compound	symmetry	system	measured	functional	remark	result
sodium hexafluoroantimonate	Fm-3m	-	-	r²SCAN	-	distance between the nearest antimony and fluorine atoms 1.89 angstrom; distance between the nearest sodium and fluorine atoms 2.27 angstrom
sodium carbonate	P6_3/mmc	-	Na2CO3 (C2/m): refractive index 1.535 (powder)	HSE06	-	electronic dielectric constant 2.16; refraction index 1.47; double refraction 0.130; normal-incidence reflectance below the band gap 0.036; electronic polarizability 4.81 Å³ per formula unit
Ba3SrSi2	Pmc2_1	T = 300 K	-	r²SCAN	-	cubic anharmonic force as a percentage of the harmonic force at classical thermal displacements 19; percent 4-phonon contribution to τ⁻¹ of heat-carrying phonons 9; percentage of lattice thermal conductivity from wave-like tunnelling 15
Be2SnSiAs4	I-4	-	-	HSE06 + SOC	-	intrinsic carrier concentration at 600 K 1.5e+14 per cm³; intrinsic carrier concentration at 900 K 1.8e+16 per cm³
MoO3	Pc	-	-	r2SCAN and r2SCAN+rVV10	signs depend on the cell's orientation	ionic contribution to the Pockels coefficient r62 8.84 pm/V; ionic contribution to the Pockels coefficient r53 4.17 pm/V; ionic contribution to the Pockels coefficient r42 5.14 pm/V; ionic contribution to the Pockels coefficient r11 3.31 pm/V; ionic contribution to the Pockels coefficient r13 -2.36 pm/V; ionic contribution to the Pockels coefficient r33 1.46 pm/V
Ru2VGa	Fm-3m	Ru 3d XPS peak, reference: ruthenium, in space group 194	-	r²SCAN	-	core-electron binding energy (CEBE) measured from the Fermi level 279.86 eV; BE shift -0.14 eV; initial-state contribution to the core-level shift -0.40 eV; final-state contribution to the CLS 0.26 eV
Ti3Ni4Sb4	I-42m	at 300 K	-	r²SCAN	-	a-axis κph within one 100 nm crystallite 5.3 W m-1 K-1; grain-interior phonon thermal conductivity parallel to b at 100 nm grain size 5.3 W m-1 K-1; intragrain lattice thermal conductivity along c for a grain size of 100 nm 4.8 W m-1 K-1
Ba4Al5	P63/mmc	-	-	r²SCAN	-	mean linear thermal expansivity at 100 K 12.9 10⁻⁶/K; mean linear thermal expansivity at 200 K 16.2 10⁻⁶/K; mean linear thermal expansivity at room temperature 17.0 10⁻⁶/K; mean linear thermal expansivity at 400 K 17.4 10⁻⁶/K; mean linear thermal expansivity at 500 K 17.5 10⁻⁶/K; mean linear thermal expansivity at 700 K 17.6 10⁻⁶/K
Y4ZnS3	I4/mmm	-	-	r²SCAN	-	phonon cutoff energy 35 meV
SrMg2N2	P-3m1	valence-band holes	-	r2SCAN + SOC	-	Seebeck coefficient α for a doping density of 1e+18/cm³ at 900 K 844 μV K⁻¹; Seebeck coefficient α for a doping density of 1e+19/cm³ at 900 K 646 μV K⁻¹; Seebeck coefficient α for a doping density of 1e+20/cm³ at 900 K 448 μV K⁻¹; Seebeck coefficient α for a doping density of 1e+21/cm³ at 900 K 256 μV K⁻¹
Hf2Pt2AlBi	I-42d	-	-	r²SCAN	-	highest polar LO phonon frequency 285 cm-1
HoMoO4F	P21/c	-	-	r²SCAN	without LO-TO splitting	highest optical phonon frequency at Γ 996 cm-1
Sn2Te5	C2/m	-	-	r2SCAN + SOC	The undoped crystal's own electrons and holes change the coefficient by 10 μV/K or more up to 10¹⁸ per cm³ at 300 K, up to 10¹⁹ at 600 K and up to 10¹⁹ at 900 K, and the second set's often at heavier doping and lower temperature too. Those values hang on the gap, and on giving electrons and holes the same relaxation time. r2SCAN usually makes a gap too narrow. HSE06 gives these bands a gap of 0.32 eV	intrinsic thermopower along the third most conductive direction at room temperature -42 μV K⁻¹; intrinsic thermopower along the third most conductive direction at 600 K -37 μV K⁻¹; intrinsic thermopower along the third most conductive direction at 900 K -42 μV K⁻¹
strontium thiogallate	Fddd	-	-	r²SCAN	-	average on-site IFC (Sr) 62 N/m; average on-site IFC (Ga) 189 N/m; average on-site IFC (S) 137 N/m
CuCrHfS4	Imma	at 300 K	-	r²SCAN	-	a-axis κph within one 100 nm crystallite 3.8 W m-1 K-1; grain-interior phonon thermal conductivity parallel to b at 100 nm grain size 3.7 W m-1 K-1; intragrain lattice thermal conductivity along c for a grain size of 100 nm 2.2 W m-1 K-1
ScSnTaO6	P4_2nm	-	-	r²SCAN	signs depend on the cell's orientation	piezoelectric strain constant d15 2.3 pC/N; piezoelectric strain constant d31 1.1 pC/N; piezoelectric strain constant d33 -0.5 pC/N
Ag2BeSiTe4	I-4	-	-	r2SCAN+rVV10 and r2SCAN	-	Fröhlich α (electrons) 0.219; electron polaron binding energy 6.0 meV; e⁻ polaron eff. mass 0.31 m₀; αh 0.221; hole polaron binding energy 6.0 meV; hole effective mass including the polaron correction 0.30 m₀
CoSi(BO3)2	R-3	-	-	r2SCAN+U and HSE06	-	wavenumber ν̃ of the most intense IR line 1263 cm-1; intensity of the strongest infrared line 4643 km/mol; total integrated IR intensity 9302 km/mol; highest polar LO phonon frequency 1446 cm-1
C24H20BRb	I-42m	electrons	-	r2SCAN + SOC	-	Seebeck coefficient α for a doping density of 1e+18/cm³ at 900 K -751 μV K⁻¹; Seebeck coefficient α for a doping density of 1e+19/cm³ at 900 K -552 μV K⁻¹; Seebeck coefficient α for a doping density of 1e+20/cm³ at 900 K -354 μV K⁻¹; Seebeck coefficient α for a doping density of 1e+21/cm³ at 900 K -156 μV K⁻¹
SrLaAl3O7	Cmm2	conduction-band electrons	-	HSE06 + SOC	-	Seebeck coefficient α for a doping density of 1e+18/cm³ at room temperature -387 μV K⁻¹; Seebeck coefficient α for a doping density of 1e+19/cm³ at room temperature -198 μV K⁻¹; Seebeck coefficient α for a doping density of 1e+20/cm³ at room temperature -72 μV K⁻¹
yttrium orthosilicate	Pnma	-	Y2SiO5 (C2/c): static permittivity 9.8 (least principal value, infrared generalized ellipsometry)	r²SCAN	-	static dielectric constant 36.7
Ca2RuSbO6	P2_1/c	-	-	r²SCAN	-	rms vibrational amplitude of calcium along a single axis at T = 0 K 0.047 angstrom; rms vibrational amplitude of ruthenium along a single axis at T = 0 K 0.030 angstrom; rms vibrational amplitude of antimony along a single axis at T = 0 K 0.028 angstrom; rms vibrational amplitude of oxygen along a single axis at T = 0 K 0.056 angstrom
chalcopyrite BeSnAs2	-	conduction-band electrons	-	HSE06 + SOC	-	Seebeck coefficient α for a doping density of 1e+18/cm³ at room temperature -443 μV K⁻¹; Seebeck coefficient α for a doping density of 1e+19/cm³ at room temperature -250 μV K⁻¹; Seebeck coefficient α for a doping density of 1e+20/cm³ at room temperature -94 μV K⁻¹; Seebeck coefficient α for a doping density of 1e+21/cm³ at room temperature -52 μV K⁻¹
Ba2CaS3	P-3m1	holes	-	r2SCAN + SOC	-	maximum power factor divided by relaxation time at room temperature 12 ×10¹⁰ W/(m K² s); maximum power factor divided by relaxation time at 600 K 34 ×10¹⁰ W/(m K² s); maximum power factor divided by relaxation time at 900 K 48 ×10¹⁰ W/(m K² s)